Ba2MgO6Se (Fm-3m)
functional: PBEsol
volume: 12.5 Å³ per atom

HfFe5 (F-43m)
functional: r2SCAN
volume: 13.3 Å³ per atom

Hf2La2O7 (C2/m)
functional: AM05
volume: 17.9 Å³ per atom

AsCdGeSb (Cc)
functional: SevenNet-0 (machine-learned potential)
volume: 29.2 Å³ per atom

INaO6Sr2 (Fm-3m)
functional: r2SCANh+SOC
volume: 13.2 Å³ per atom

ZrPtS2Se2 (C2/m)
functional: rVV10
volume: 23.3 Å³ per atom

HfMoRhTa (P4mm)
functional: SCAN
volume: 16.5 Å³ per atom

Au5Sc (P-62m)
functional: optB88-vdW
volume: 18.5 Å³ per atom

LaPdMnGe2 (I-4m2), +1% biaxial strain in the (110) plane
functional: r2SCAN
volume: 19.8 Å³ per atom

Au6In (P4/mmm)
functional: HISS+SOC
volume: 19.1 Å³ per atom

Tl2BaSn2Te4 (C2/m)
functional: MACE-MPA-0 (machine-learned potential)
volume: 38.2 Å³ per atom

SbSeY2 (R-3m)
functional: LDA
volume: 25.0 Å³ per atom

HgTe6Zn5 (C222)
functional: r2SCAN
volume: 29.6 Å³ per atom

Sc4SiSe3 (I4/mmm), +2% uniaxial strain along [100]
functional: HSE06
volume: 20.5 Å³ per atom

LiZn2GaO4 (I-42m)
functional: r2SCAN
volume: 11.3 Å³ per atom

MoP2 (C2/m)
functional: PET-OMAD-S (machine-learned potential)
volume: 14.3 Å³ per atom

LaOPZn (R-3m)
functional: r2SCAN+D3(BJ)
volume: 18.2 Å³ per atom

TaHfSe4 (P2/m)
functional: rVV10
volume: 24.1 Å³ per atom

CdSTe2Zn2 (I-4m2)
functional: MACE-MPA-0 (machine-learned potential)
volume: 28.6 Å³ per atom

ordered ZnSnAs1.5Sb0.5 (C2), -2.4% equibiaxial strain in (001)
functional: HISS
volume: 25.7 Å³ per atom

BiCdCs (P4/nmm)
functional: HSE12s
volume: 39.5 Å³ per atom

LiAlO2 (I-42d)
functional: r2SCAN
volume: 10.1 Å³ per atom
experimental value: LiAlO2 (P41212): volume 10.52 Å³/atom (diffraction)

N3WY (Pm)
functional: PET-OMat-S (machine-learned potential)
volume: 15.5 Å³ per atom

Sb3ScSe2Te4 (R3m)
functional: vdW-DF-cx
volume: 29.5 Å³ per atom

Al3Fe6Si2V (Cmmm), uniaxially strained by +0.8% along [001]
functional: PET-OMat-S (machine-learned potential)
volume: 11.3 Å³ per atom

ordered Cd0.25Zn0.75S0.25Te0.75 (R3m)
functional: LDA
volume: 26.4 Å³ per atom

GaPSSe3 (P1)
functional: vdW-DF3-opt1
volume: 24.4 Å³ per atom

AgAsMg (P4/nmm)
functional: PBEsol
volume: 18.6 Å³ per atom
experimental value: AgAsMg (F-43m): volume 20.25 Å³/atom (diffraction)

ordered ZnCl1.5Br0.5 (Pmm2)
functional: r2SCAN+D3(BJ)
volume: 24.9 Å³ per atom

Ag3Pt2Sr (P6/mmm)
functional: PBEsol
volume: 19.6 Å³ per atom

PtS6SnZr (P3m1)
functional: r2SCAN+rVV10+SOC
volume: 21.5 Å³ per atom

TaNbN2 (P31m)
functional: r2SCAN
volume: 11.4 Å³ per atom